Simulation summary

* Li2NiIn (F-43m), +2.4% biaxial strain in the (111) plane: DFT (LDA) calculated band gap 0.00 eV
* Lu2 O2 S1 (No. 164): HSE06@PBE calculated band gap 4.17 eV [experiment: band gap 4.48 eV (powder, diffuse reflectance)]
* C4 Ge4 Nb3 Si5 (No. 6): DFT-PBE calculated band gap 0.00 eV
* K1 La1 O6 Ti1 Zr1 (No. 82): DFT (r2SCAN) calculated band gap 3.08 eV
* Ga2 In1 Lu1 O6 (No. 164), on the lattice of ScInGa2O6: HSEsol calculated band gap 3.79 eV
* Al3 N1 P1 Sb1 (No. 156), -1.5% uniaxial strain along [11-20]: DFT-PBEsol calculated band gap 0.00 eV
* I4 Sb1 Tl1 (No. 65): revPBE+D3(BJ) calculated band gap 0.57 eV
* In2 P3 Sb1 (No. 187), on the lattice of SbIn2As3: DFT-PBE calculated band gap 0.00 eV
* Au4 Cs1 La1 O8 (No. 82): DFT-PBEsol calculated band gap 1.29 eV
* InGa5P6 (Cm), +1.2% shear strain between [100] and [001]: HSE06@PBE calculated band gap 1.80 eV
* Cu5 Na3 O4 (No. 8), -2.4% biaxial strain in the (001) plane: RPBE calculated band gap 0.88 eV
* Bi2 Br2 Ge1 Zr1, two-dimensional structure, on the lattice of HfZrBi2Br2: hybrid DFT (HSE06) calculated band gap 0.00 eV
* Sb1 Se4 V1 (No. 187): PBE+D3(BJ) calculated band gap 0.00 eV
* Cd1 P2 S6 Sn1, two-dimensional structure: hybrid DFT (HSE06) calculated band gap 2.59 eV
* Mo1 O12 W3 (No. 75), -1.5% biaxial strain in the (001) plane: DFT-PBEsol calculated band gap 0.82 eV
* C40 CrSi2 (P6222), +3% uniaxial strain along [0001], other dimensions held: hybrid DFT (HSE06) calculated band gap 1.43 eV [experiment: unstrained CrSi2 (P6222): band gap 0.3 eV (300 K)]
* baddeleyite (ZrO2), +2% biaxial strain in the (001) plane: DFT-PBEsol calculated band gap 3.53 eV [experiment: unstrained ZrO2 (monoclinic, P21/c): band gap 5.83 eV (direct)]
* cubic RbPbI3: HSE06@PBE calculated band gap 1.55 eV
* S1 Se5 Sn2 Ti1 (No. 156): HSE03 calculated band gap 0.54 eV
* Ge1 Hf2 O6 (No. 5), +2.4% biaxial strain in the (100) plane: DFT-PBE calculated band gap 4.27 eV
* Ge1 O6 Si2 (No. 5), +0.75% biaxial strain in the (001) plane: HSE06@PBE calculated band gap 6.46 eV
* Co1 Cu1 Se1 Te1 (No. 160): DFT-PBE calculated band gap 0.00 eV
* Ir2 Pt1 Si4 Ti1 (No. 6), -2% uniaxial strain along [010]: SCAN calculated band gap 0.00 eV
* As1 Ge2 Sb1 Te5 (No. 156), -2.4% uniaxial strain along [1-100]: revPBE (remark: doubtful: the gap is so narrow that the bands may be crossed or inverted) calculated band gap 0.10 eV